With MACE-MPA-0 (machine-learned potential), we obtain for SnSi₅ [Imm2] a Voigt–Reuss–Hill shear modulus of 39.10 GPa, a Hill-averaged Young's modulus of 100.9 GPa, a Hill-averaged Poisson ratio of 0.290, a Vickers hardness (empirical model) of 5.904 GPa, a speed of sound (longitudinal, polycrystalline) of 6.481 km/s and a shear sound speed (polycrystalline) of 3.523 km/s. With PBEsol, we obtain for rock-salt SnTe [Fm3̄m] a Voigt–Reuss–Hill shear modulus of 30.85 GPa, a Hill-averaged Young's modulus of 76.05 GPa, a C11 of 137.8 GPa, a C12 of 2.18 GPa, a C44 of 17.06 GPa and a Hill-averaged Poisson ratio of 0.233. In the lab, SnTe (Fm-3m) shows a shear modulus of 20.8 GPa (isotropic average of measured elastic constants), a Young's modulus of 51.2 GPa (ultrasonic pulse echo), a C11 of 112.5 GPa (298 K), a C12 of 7.5 GPa (298 K), a C44 of 11.72 GPa (298 K) and a Poisson's ratio of 0.3 (ultrasonic pulse echo). Calculations on LaYAl₂O₆ [P4/mmm] with PBEsol yield a Voigt–Reuss–Hill shear modulus of 142.1 GPa, a Hill-averaged Young's modulus of 348.3 GPa, a C11 of 377.5 GPa, a C12 of 133.9 GPa and a C13 of 126.2 GPa. With PBEsol+D3(BJ), we obtain for strontiofluorite (SrF₂) a Voigt–Reuss–Hill shear modulus of 38.50 GPa, a Hill-averaged Young's modulus of 100.3 GPa, a C11 of 141.5 GPa, a C12 of 55.88 GPa and a C44 of 35.86 GPa. In the lab, it shows a shear modulus of 34.95 GPa (fluorite, 298 K, Hill average of single-crystal constants, ultrasonic pulse), a Young's modulus of 89.1 GPa (300 K, Hill average of single-crystal elastic constants), a C11 of 124 GPa (cubic, single crystal, 298 K), a C12 of 45 GPa (single crystal) and a C44 of 31.28 GPa (fluorite, single crystal, 300 K, ultrasonic). Calculations on WZ InAs with PBEsol (remark: doubtful) yield a Voigt–Reuss–Hill shear modulus of 24.93 GPa, a Hill-averaged Young's modulus of 65.05 GPa, a C11 of 91.50 GPa, a C12 of 42.77 GPa, a C13 of 30.77 GPa and a C33 of 108.7 GPa. In the lab, InAs (F-43m) shows a shear modulus of 29.5 GPa (isotropic average of measured elastic constants) and a Young's modulus of 76 GPa (polycrystal). Calculations on Na₂Se [P6₃/mmc] (lattice fixed to that of Na₂S) with SevenNet-0 (machine-learned potential) yield a Voigt–Reuss–Hill shear modulus of 11.67 GPa, a Hill-averaged Young's modulus of 32.11 GPa, a C11 of 80.21 GPa, a C12 of 68.96 GPa, a C13 of 23.60 GPa and a C33 of 42.66 GPa. Calculations on antifluorite Mg₂Ge [Fm3̄m] with optB88-vdW yield a Voigt–Reuss–Hill shear modulus of 44.12 GPa, a Hill-averaged Young's modulus of 102.7 GPa, a C11 of 111.3 GPa, a C12 of 20.81 GPa and a C44 of 43.40 GPa. When Mg2Ge (Fm-3m) is measured, the shear modulus is 46.9 GPa (single crystal, isotropic average of measured single-crystal elastic constants), the C11 is 118 GPa (single crystal, 298 K, adiabatic), the C12 is 23 GPa (sound velocities) and the C44 is 46.5 GPa. With SevenNet-l3i5 (machine-learned potential), we obtain for Ba₂TiTaO₆ [P4/mmm] a Voigt–Reuss–Hill shear modulus of 88.54 GPa, a Hill-averaged Young's modulus of 222.6 GPa, a C11 of 297.7 GPa, a C12 of 99.74 GPa, a C13 of 87.94 GPa and a C33 of 238.7 GPa. Calculations on Au [Cmcm] with PET-OMAD-S (machine-learned potential) (remark: doubtful) yield a Voigt–Reuss–Hill shear modulus of 25.98 GPa, a Hill-averaged Young's modulus of 73.97 GPa, a structural energy difference ΔE relative to the fcc phase of 5.08 meV/atom, a Hill-averaged Poisson ratio of 0.423, a speed of sound (longitudinal, polycrystalline) of 3.187 km/s and a shear sound speed (polycrystalline) of 1.161 km/s. As measured, Au (Fm-3m) has a shear modulus of 27 GPa, a Young's modulus of 79 GPa, a longitudinal speed of sound of 3.24 km/s (polycrystal, 295 K) and a transverse speed of sound of 1.2 km/s (approximate). As measured, Au (phase not stated) has a Poisson's ratio of 0.42 (rolled, annealed). With LDA, we obtain for trigonal Te a Voigt–Reuss–Hill shear modulus of 24.66 GPa, a Hill-averaged Young's modulus of 61.29 GPa, a C11 of 59.31 GPa, a C12 of 15.52 GPa, a C13 of 35.48 GPa and a C33 of 87.01 GPa. In the lab, it shows a shear modulus of 16 GPa (trigonal), a Young's modulus of 41 GPa, a C11 of 32.7 GPa (trigonal, single crystal, constant electric field), a C12 of 9.1 GPa (single crystal), a C13 of 24.9 GPa (single crystal) and a C33 of 70.8 GPa (trigonal, single crystal, 298 K). With MACE-MPA-0 (machine-learned potential), we obtain for Sr2ZrNbO6 [P4/mmm] a Voigt–Reuss–Hill shear modulus of 77.59 GPa, a Hill-averaged Young's modulus of 200.2 GPa, a C11 of 316.4 GPa, a C12 of 81.02 GPa, a C13 of 81.97 GPa and a C33 of 306.5 GPa. Calculations on face-centered cubic Ni with SevenNet-0 (machine-learned potential) yield a Voigt–Reuss–Hill shear modulus of 83.36 GPa, a Hill-averaged Young's modulus of 222.6 GPa, a C11 of 292.4 GPa, a C12 of 191.7 GPa, a C44 of 116.9 GPa and a Hill-averaged Poisson ratio of 0.335. When Ni (Fm-3m) is measured, the shear modulus is 80 GPa, the Young's modulus is 210 GPa (approximate), the C11 is 246.5 GPa (cubic, single crystal, 298 K), the C12 is 147.3 GPa (fcc), the C44 is 122 GPa (fcc, single crystal) and the Poisson's ratio is 0.3 (fcc). Calculations on Pd₃Cd₃As₂ [Pm] with PET-OMAD-S (machine-learned potential) (remark: doubtful: it relaxed to a cell whose proportions differ from the given one's by over 8%) yield a Voigt–Reuss–Hill shear modulus of 16.59 GPa and a Hill-averaged Young's modulus of 47.11 GPa. With PET-OMat-S (machine-learned potential), we obtain for Ni₃Pd [Pm3̄m] (lattice fixed to that of PdPt₃) a Voigt–Reuss–Hill shear modulus of 27.64 GPa, a Hill-averaged Young's modulus of 60.78 GPa, a C11 of 52.57 GPa, a C12 of 11.67 GPa, a C44 of 33.81 GPa and a Hill-averaged Poisson ratio of 0.100. With MACE-MPA-0 (machine-learned potential), we obtain for Mg₂Co₃Pd₃C₂ [P4̄m2] a Voigt–Reuss–Hill shear modulus of 52.48 GPa, a Hill-averaged Young's modulus of 140.2 GPa, a C11 of 241.8 GPa, a C12 of 87.78 GPa, a C13 of 96.51 GPa and a C33 of 232.6 GPa. With PET-OMat-S (machine-learned potential), we obtain for InAlAsP [Pmn2₁] a Voigt–Reuss–Hill shear modulus of 34.97 GPa and a Hill-averaged Young's modulus of 88.50 GPa. Calculations on HgS [P6₃mc] (initialized in form 1 of P63mc) with PET-OMat-S (machine-learned potential) yield a Voigt–Reuss–Hill shear modulus of 16.35 GPa, a Hill-averaged Young's modulus of 44.07 GPa, a C11 of 71.27 GPa, a C12 of 40.62 GPa, a C13 of 31.76 GPa and a C33 of 82.61 GPa. Calculations on rock-salt GaN with PBE yield a Voigt–Reuss–Hill shear modulus of 140.7 GPa, a Hill-averaged Young's modulus of 345.6 GPa, a C11 of 318.8 GPa, a C12 of 158.3 GPa and a C44 of 204.9 GPa. In the lab, GaN (P63mc) shows a shear modulus of 120 GPa (isotropic average) and a Young's modulus of 294 GPa. Calculations on Ca₂ZrTiO₆ [P4/mmm] with PBE yield a Voigt–Reuss–Hill shear modulus of 91.47 GPa, a Hill-averaged Young's modulus of 231.4 GPa, a C11 of 282.6 GPa, a C12 of 130.7 GPa and a C13 of 82.48 GPa. Calculations on W4Hf3Si5 [Cm] with PET-MAD-S 1.6 (machine-learned potential) yield a Voigt–Reuss–Hill shear modulus of 67.20 GPa and a Hill-averaged Young's modulus of 177.2 GPa. Calculations on AuAg3Sn4 [P2/m] with SevenNet-l3i5 (machine-learned potential) yield a Voigt–Reuss–Hill shear modulus of 10.12 GPa, a Hill-averaged Young's modulus of 28.74 GPa, a Hill-averaged Poisson ratio of 0.420, a speed of sound (longitudinal, polycrystalline) of 2.917 km/s, a shear sound speed (polycrystalline) of 1.083 km/s and a Debye temperature ΘD from the average sound velocity of 127.0 K. With PET-MAD-S 1.6 (machine-learned potential), we obtain for Ge5Sn7 [Cm] a Voigt–Reuss–Hill shear modulus of 25.78 GPa and a Hill-averaged Young's modulus of 65.67 GPa. With r2SCAN, we obtain for ordered PbSe₀.₇₅S₀.₂₅ [Pm3̄m] a Voigt–Reuss–Hill shear modulus of 29.54 GPa, a Hill-averaged Young's modulus of 74.69 GPa, a C11 of 128.5 GPa, a C12 of 15.02 GPa, a C44 of 18.47 GPa and a Hill-averaged Poisson ratio of 0.264. Calculations on Nb3V2N5 [R-3m] with PET-OMat-S (machine-learned potential) yield a Voigt–Reuss–Hill shear modulus of 101.2 GPa, a Hill-averaged Young's modulus of 270.4 GPa, a C11 of 402.1 GPa, a C12 of 185.0 GPa, a C13 of 237.9 GPa and a C33 of 355.0 GPa. With GFN1-xTB (tight binding), we obtain for InGaAlP₃ [P3m1] a Voigt–Reuss–Hill shear modulus of 33.74 GPa, a Hill-averaged Young's modulus of 87.39 GPa, a C11 of 120.7 GPa, a C12 of 47.32 GPa, a C13 of 42.04 GPa and a C33 of 136.3 GPa. Calculations on Na₂TaNbO₆ [P4/mmm] with PBEsol yield a Voigt–Reuss–Hill shear modulus of 112.5 GPa, a Hill-averaged Young's modulus of 284.4 GPa, a C11 of 455.8 GPa, a C12 of 73.50 GPa and a C13 of 73.47 GPa. Calculations on 4H-Ag [P6₃/mmc] with PET-OMat-S (machine-learned potential) yield a Voigt–Reuss–Hill shear modulus of 25.60 GPa, a Hill-averaged Young's modulus of 70.00 GPa, a C11 of 123.3 GPa, a C12 of 75.32 GPa, a C13 of 64.89 GPa and a C33 of 135.0 GPa. Experiment gives Ag (Fm-3m) a shear modulus of 27 GPa and a Young's modulus of 79 GPa (polycrystal, 291 K, worked, static or longitudinal vibrations). Calculations on B1 LaN with PET-OMAD-S (machine-learned potential) yield a Voigt–Reuss–Hill shear modulus of 51.77 GPa, a Hill-averaged Young's modulus of 141.2 GPa, a C11 of 243.2 GPa, a C12 of 137.7 GPa, a C44 of 51.12 GPa and a Hill-averaged Poisson ratio of 0.364. With MACE-MPA-0 (machine-learned potential), we obtain for Ba₂FeSnO₆ [P4/mmm] a Voigt–Reuss–Hill shear modulus of 68.71 GPa, a Hill-averaged Young's modulus of 172.9 GPa, a C11 of 212.7 GPa, a C12 of 76.02 GPa, a C13 of 74.30 GPa and a C33 of 198.7 GPa. Calculations on ordered Ga₀.₅Al₀.₅N [P3m1] with PBEsol yield a Voigt–Reuss–Hill shear modulus of 112.5 GPa, a Hill-averaged Young's modulus of 283.0 GPa, a C11 of 361.2 GPa, a C12 of 132.5 GPa and a C13 of 98.94 GPa. Calculations on Fe₂CoPd₅ [P4/mmm] with EAM (force field) yield a Voigt–Reuss–Hill shear modulus of 59.22 GPa, a Hill-averaged Young's modulus of 161.2 GPa, a C11 of 288.7 GPa, a C12 of 121.7 GPa, a C13 of 172.5 GPa and a C33 of 232.4 GPa. With revPBE, we obtain for wurtzite AlSb a Voigt–Reuss–Hill shear modulus of 29.31 GPa, a Hill-averaged Young's modulus of 72.99 GPa, a C11 of 90.33 GPa, a C12 of 30.47 GPa and a C13 of 21.30 GPa. Experimentally, AlSb (F-43m) has a shear modulus of 32.5 GPa (isotropic average). Experimentally, AlSb (zincblende, F-43m) has a Young's modulus of 79.4 GPa (isotropic polycrystal average).